DFT results

| Crystal | Method | E_f [eV atom⁻¹] | lab value |
|---|---|---|---|
| chalcopyrite CuFeS2 | r2SCAN | -0.5 | formation enthalpy = -194 kJ/mol, or -0.502 eV per atom (at 298.15 K, from equilibrium measurements) |